Computed values

We ran r2SCAN on uranium iron silicide (U3Fe2Si7) (space group Cmmm, #65) and found that its cell volume per atom is 16.4 A^3/atom. When it is measured, the volume is 16.44 Å³/atom (diffraction).

When intermetallic CaScIn6 (space group P4/mmm, #123) is calculated with r2SCAN, the shear modulus μ is 26 GPa and the Young's modulus is 66 GPa.

When ditungsten nitride (space group I4_1/amd, #141) is calculated with r2SCAN+rVV10, the E_f is -0.16 eV atom⁻¹. As measured, W2N (Fm-3m) has a formation enthalpy of -17.2 kcal/mol (298 K).

When Pt on Ag's site in Ag2HgSiTe4 (space group I-42m) is calculated with r2SCAN+rVV10, against HSE06's band edges, the donor ionisation energy (EC − ED) is 0.44 eV, the acceptor charge transition level referenced to the VBM is 0.60 eV, the deepest defect level measured from the nearest band edge is 0.24 eV, the defect-related photoluminescence (PL) peak energy is 0.34 eV and the classical barrier for nonradiative carrier capture is 0.28 eV.

We ran r2SCAN on TiNb2C (space group C2/m) and found that its magnetic moment per atom is 0.00 Bohr magnetons per atom.

We ran r2SCAN on Y2CdTe (space group Cmcm) and found that its shear modulus μ is 32 GPa and its Young's modulus is 81 GPa.

When the (120) surface of intermetallic PdAl3 (space group P2_1/m, #11) is calculated with r2SCAN, the electron work function is 4.32 eV.

We ran r2SCAN on the (210) surface of intermetallic NbIrZn (space group F-43m, #216) and found that its surface formation energy is 1.25 J m⁻².

We ran r2SCAN on intermetallic Gd2Al3 (space group Fdd2, #43) and found that its cell volume per atom is 22.9 A^3/atom.

We ran r2SCAN on Bi2I4O13 (space group P2_12_12_1, #19) and found that its ion-clamped dielectric constant (r²SCAN) is 4.67.

When Li4Ca2MgSi2N6 (space group C2/m) is calculated with r2SCAN+rVV10, the depth of the hole polaron level is 1.20 eV and the energy gain upon hole self-trapping is 0.379 eV.

When the (10-10) surface of potassium molybdenum selenide (KMo3Se3) (space group P6_3/m, #176) is calculated with RPBE (remark: relaxed again to a volume 11% larger than its try's), the *CO adsorption energy ΔE from RPBE is -0.14 eV.

We ran r2SCAN on lead dioxide (space group Pnma, #62) and found that its bulk elastic modulus is 111 GPa. As measured, it has a bulk modulus of 225 GPa (PbCl2 type).

When intermetallic Fe2Ni3 (space group C2/m, #12) is calculated with r2SCAN+rVV10, the bulk elastic modulus is 207 GPa.

We ran r2SCAN on intermetallic Pd8Pb (space group I4/mmm, #139) and found that its shear modulus μ is 37 GPa and its Young's modulus is 104 GPa.

We ran r2SCAN on tantalum nickel phosphide (TaNi7P2) (space group I4/mmm, #139) and found that its shear modulus μ is 68 GPa and its Young's modulus is 183 GPa.

We ran r2SCAN+rVV10 on Ag2TiTeO6 (space group R3, #146) and found that its cell volume per atom is 13.0 A^3/atom.

We ran r2SCAN on platinum bismuth selenide (Pt3Bi2Se2) (space group I2_13, #199) and found that its calculated density is 12.09 g/cm^3, its formation energy with respect to competing phases is 22 meV atom⁻¹, its cohesive energy (E_coh) is 4.15 eV atom⁻¹ and its density of states at the Fermi level is 0.22 per eV per atom.

We ran the study of adsorption in HSE06+D4 (starting from r2SCAN's structures) on the (01-18) surface of scandium nitride (Sc4N3) (space group R-3m, #166) and found that its hydrogen adsorption energy E_ads at the HSE06-D4 level is -0.73 eV.

When the (001) surface of rubidium strontium niobium oxide (RbSr2Nb3O10) (space group P4/mmm, #123) is calculated with r2SCAN, the surface formation energy is 0.23 J m⁻².

We ran r2SCAN on intermetallic Gd2Sn (space group P6_3/mmc, #194) and found that its maximum local magnetic moment is 7.74 μB, its magnetization is 2.19 T, its Fermi-level spin polarization magnitude is 74 % and its lowest energy among non-FM spin configurations, referenced to FM is 95 meV per magnetic atom.

We ran r2SCAN on the (110) surface of Ta2Au (space group P42/mnm) and found that its surface formation energy is 2.35 J m⁻².

We ran r2SCAN+U on lithium nickel manganese oxide (Li5Ni3Mn2O10) (space group P1, #1) and found that its magnetic moment per atom is 0.00 Bohr magnetons per atom.

We ran HSE06 on CdGe3Te4 (space group Pm, #6) and found that its calculated energy band gap is 0.00 eV.

When intermetallic WIr2 (space group Pnma, #62) is calculated with r2SCAN, the shear modulus μ is 209 GPa and the Young's modulus is 527 GPa.

When sodium tripolyphosphate (space group C2/c, #15) is calculated with r2SCAN, the E_f is -2.42 eV atom⁻¹. Experiment gives it a formation enthalpy of -1054 kcal/mol, or -2.5392 eV/atom (form II, 298 K).

When the (100) surface of half-Heusler ZrCoBi (nonmagnetic calculation) is calculated with r2SCAN+rVV10 (remark: may be polar), the surface formation energy is 2.13 J m⁻².

When Bi3Se2S2 (space group C2/m, #12) is calculated with PBEsol, the calculated energy band gap is 0.00 eV.

We ran a hybrid's calculation of manganese's light (HSE06 ΔSCF on r2SCAN+U's structure, scaled to measurement) on CTGS (space group P321, #150) and found that its Mn²⁺ emission energy is 2.134 eV.

When scandium tantalum carbide (ScTa4C4) (space group I4/m, #87) is calculated with r2SCAN, the shear modulus μ is 171 GPa and the Young's modulus is 416 GPa.

We ran the study of a defect in HSE06 (with r2SCAN+rVV10's lattice and size correction) on vanadium on the Sb site in ordered Sb2Se1.5S1.5 (space group Pmc2_1, #26) and found that its EC − ED (HSE06) is 1.12 eV, its defect acceptor charge transition level (CTL) relative to EV from the HSE06 hybrid functional is 0.79 eV and its HSE06 trap depth of the deepest defect level, relative to the nearest band edge is 0.72 eV.

We ran r2SCAN on TlLu7Y8O16(O2)8 (space group Cm) and found that its E_f is -3.04 eV atom⁻¹.